First-principles data

Q: What does G0W0 from r2SCAN give for MgPd2 (Cmcm)?
A: The τ_e at 2 eV (G₀W₀) is 8.8 fs, the inelastic mean free path of electrons at 2 eV from one-shot GW is 9.5 nm, the inelastic mean free path of electrons at 5 eV from one-shot GW is 1.88 nm, the G0W0 quasiparticle lifetime of holes 2 eV below the Fermi level is 3.9 fs and the inelastic mean free path (IMFP) of 2 eV holes from G₀W₀ is 0.8 nm.

Q: What does GGA-PBEsol give for Y2Pt2In (P4/mbm)?
A: The smallest principal value of the phonon-limited resistivity tensor at 300 K with spin-orbit coupling (SOC) is 37.88 μΩ·cm, the electrical resistivity anisotropy ratio (max/min) including spin-orbit coupling is 1.44, the phonon-limited resistivity at 77 K from the Ziman formula, including spin-orbit coupling is 9.83 μΩ·cm, the phonon-limited (1/ρ)(dρ/dT) at T = 300 K (with SOC) is 0.345 % per K, the Drude scattering time τ at 300 K (with SOC) is 7.1 fs and the ħω_p (PBEsol+SOC) is 3.80 eV.

As measured, FeN (F-43m) has a volume of 9.99 Å³/atom (diffraction).
Task: estimate the GGA-PBEsol result for γ''-FeN.
Answer: volume per atom 9.1 Å³ per atom

Task: estimate the r²SCAN result for Pb2UO2(PO4)2 (No. 2).
Answer: net spin moment 0.00 Bohr magnetons per atom

Q: What does r²SCAN give for PtSnSe (No. 198)?
A: The G is 61 GPa and the Young's modulus E is 156 GPa.

Q: What does r2SCAN with the gap of HSE06, with independent particles give for Sr3Sn2O7 (No. 63)?
A: The film extinction coefficient at 193 nm is 0.25 and the refractive index n of the film at 193 nm is 2.19.

Q: What does r2SCAN+rVV10 give for GeSb3S6 (No. 146)?
A: The signed spin polarisation of the current (majority +, minority −) is 0.00 %, the root mean square Fermi velocity is 3.67 10⁵ m/s, the smallest principal plasma frequency is 1.86 eV, the ρλ is 50.9 10⁻¹⁶ Ω m², the resistivity–mean free path product along the most favorable axis is 47.5 10⁻¹⁶ Ω m² and the product of bulk resistivity and mean free path along the least favourable axis is 52.8 10⁻¹⁶ Ω m².

Task: estimate the HSEsol result for ordered Mg0.5Zn0.5Te (No. 115).
Answer: theoretical VBM–CBM gap 2.47 eV